Calculated properties

Ca2C in Fm-3m by PBEsol+SOC -> calculated smallest direct gap 0.151 eV
SiSSe in Ima2, No. 46, P = 2 GPa by GW (G₀W₀@HSE06) -> calculated smallest direct gap 4.408 eV
Mg3Zn2O5 in I4/mmm, +5.4% shear strain between [001] and [100] by B3LYP -> calculated smallest direct gap 5.120 eV
TiIn2ZnO6 in R3, No. 146 by r2SCAN+rVV10 -> calculated smallest direct gap 3.124 eV
CuAu-ordered In0.5Ga0.5P, -1% [001] uniaxial strain by DD-r2SCANH -> calculated smallest direct gap 1.839 eV; vs observed: unstrained In0.5Ga0.5P (alloy, F-43m): band gap 1.9 eV (298 K, direct, random alloy (disordered Ga/In))
Ga3Al2As3P2 in Cm, +1.5% shear strain between [001] and [010] by evGW0@r2SCAN -> calculated smallest direct gap 2.088 eV
RbSr2TaO5 in Immm by DSH -> calculated smallest direct gap 6.573 eV
Cd4HgTe5 in R3m, +1.5% shear strain between [11-20] and [0001] by DFT-HSE06 -> calculated smallest direct gap 0.973 eV, energy relative to the unstrained cell 0.324 meV/atom, shear stress 0.196 GPa; vs observed: unstrained Cd4HgTe5 (alloy, F-43m): band gap 1.05 eV (300 K, optical transmission)
AgSr2Sb in R-3m, No. 166 by B1WC -> calculated smallest direct gap 0.570 eV
Ba2AlNbO6 in P4/mmm by HSE12 -> calculated smallest direct gap 2.585 eV
YLiRb2Br6 in Fm-3m, No. 225, same cell size and shape as Rb2LiYCl6 by WC -> calculated smallest direct gap 3.850 eV
CaAcGaO4 in I4mm, on the lattice of SrAcGaO4 by HISS+SOC -> calculated smallest direct gap 5.704 eV